Calculated properties

Q: What does DFT-r2SCAN give for the tetragonal PdAuAl₄(101) surface (P4/mmm) (3.4 Å film)?
A: The theoretical electronic band gap is 0.00 eV.

Task: estimate the DFT-HSE06 result for bismuth at the tin position (Bi_Sn) in tetragonal In₂SnTe (I4̄2d) (1 in 8) (remark: doubtful: it includes the strain energy of another functional's geometry).
Answer: ΔE_sub 0.36 eV

Task: estimate the DFT-r2SCAN result for monoclinic TiWAl₆ (C2/m).
Answer: electronic density of states near the Fermi level (within about 0.4 eV) 0.240 states/eV per atom

Task: estimate the DFT-r2SCAN result for the tetragonal Hf₄Pd(110) surface (I4/mmm) (6.8 Å film).
Answer: theoretical electronic band gap 0.00 eV

Task: estimate the DFT-r2SCAN result for a neutral missing selenium atom (Va_Se) (next to 3 Mn) in rhombohedral Mn₃GaVSe₈ (R3m) (26-atom cell, from the pure elements) (remark: doubtful).
Answer: energy of formation 1.38 eV

Task: estimate the DFT-r2SCAN result for the rhombohedral Ba₂CuZn(112̄0) surface (R3m) (4.5 Å film).
Answer: theoretical electronic band gap 0.00 eV

Q: What does rVV10 give for a neutral Te vacancy (site 4 of 4) in W2TiMoTe8 (P-6m2) (36-atom cell)?
A: The electronic density of states near the Fermi level (within about 0.4 eV) is 0.186 states/eV per atom.

Q: What does DFT-r2SCAN give for cobalt at the copper position (Co_Cu) in tetragonal Be₂CuGaSe₄ (I4̄2m) (1 in 4)?
A: The cell spin magnetic moment is 1.999 Bohr magnetons and the maximum site-projected spin moment is 1.852 Bohr magnetons.

Task: estimate the r2SCAN+rVV10 result for a neutral Hf vacancy (site 3 of 3) in Hf5TiC6 (P4/mmm) (48-atom cell).
Answer: electronic density of states near the Fermi level (within about 0.4 eV) 0.190 states/eV per atom

Task: estimate the DFT-r2SCAN result for tetragonal CuAg₄Al₄ (I4/mmm).
Answer: V/N 15.7 A^3/atom

Task: estimate the DFT-r2SCAN result for neutral boron on the gallium site (B_Ga) in tetragonal YRu₂Ga₂B (P4/mmm) (24-atom cell).
Answer: electronic density of states near the Fermi level (within about 0.4 eV) 0.318 states/eV per atom

Q: What does DFT-HSE06 give for trigonal W₂TiSiC₄ (P3m1) (remark: doubtful: it includes the strain energy of another functional's geometry)?
A: The heat of formation is 0.23 eV per atom.

Q: What does DFT-r2SCAN give for a film with its surfaces parallel to the (001) planes of Ir₂Rh (about 11 Å thick)?
A: The electronic density of states near the Fermi level (within about 0.2 eV) is 1.083 states/eV per atom.

Task: estimate the DFT-HSE06 result for hafnium at the barium position (Hf_Ba) (site 1 of 2) in trigonal Ba₃CaRu₂O₉ (P3̄m1) (1 in 6) (remark: doubtful: it includes the strain energy of another functional's geometry).
Answer: ΔE_sub -1.85 eV

Task: estimate the v2-sregTM result for the hexagonal Y₂PdAs₂(101̄0) surface (P6₃mc) (14.7 Å film).
Answer: electronic density of states near the Fermi level (within about 0.2 eV) 0.253 states/eV per atom

Q: What does SevenNet-0 (machine-learned potential) give for a neutral missing selenium atom (V_Se) (site 3 of 3) in rhombohedral Cd₅HgSSe₅ (R3) (24-atom cell, from the pure elements)?
A: The energy of formation is 2.12 eV.

Q: What does DFT-HSE06 give for the monoclinic Mg₃Au₂Zn₄(010) surface (C2/m) (8.5 Å film)?
A: The theoretical electronic band gap is 0.00 eV.

Q: What does DFT-PBEsol give for the hexagonal Nb₂ZnAl₃(101̄0) surface (P6₃/mmc) (4.4 Å film)?
A: The γ_surf is 2.06 J/m².

Task: estimate the B1WC result for ruthenium at the silicon position (Ru_Si) (site 1 of 2) in kyanite (Al₂SiO₅) (1 in 4).
Answer: theoretical electronic gap between occupied and empty levels 2.564 eV

Q: What does DFT (LDA) give for tetragonal Mg₂Pd₂Pt₄B (I4/mmm)?
A: The electronic density of states near the Fermi level (within about 0.4 eV) is 0.535 states/eV per atom.

Task: estimate the GW (G0W0 from r2SCAN) result for the tetragonal BaZrN₂(100) surface (P4/nmm) (4.1 Å film).
Answer: theoretical direct gap Eg,dir 2.882 eV
In the lab, bulk BaZrN2 (P4/nmm) shows a smallest direct gap of 1.99 eV (298 K, diffuse reflectance).

Task: estimate the DFT-r2SCAN result for nickel at the iridium position (Ni_Ir) in hexagonal Mg₄IrPtSn₂ (P6̄m2) (1 in 4).
Answer: lattice constant a 4.559 angstrom, c lattice constant 8.535 angstrom, average distance from the impurity site to the 11 nearest atoms 2.865 angstrom and relative change in volume per atom -0.650 %

Q: What does DFT (LDA) give for trigonal Mo₂STe₃ (P3m1)?
A: The theoretical electronic gap between occupied and empty levels is 0.000 eV.

Task: estimate the DFT-HSE06 result for the monoclinic Rb₂Cd₂OSe₂(010) surface (C2/m) (4.3 Å film).
Answer: nearest-neighbor distance averaged over all atoms 2.403 angstrom, film thickness (nucleus to nucleus) 4.104 angstrom and minimum nearest-neighbour distance 2.086 angstrom